Computed values

cubic Sc<sub>3</sub>LaN in No. 221 by MACE-MPA-0 (machine-learned potential) → lowest zone-center optical phonon frequency (negative if imaginary) -167.1 1/cm
monoclinic HfO2 in P21/c, -3% uniaxial strain along [010] by PET-OMAD-S (machine-learned potential) → mean atomic volume 11.3 Å^3/atom [observed: unstrained HfO2 (P21/c): volume = 11.53 Å³/atom (diffraction)]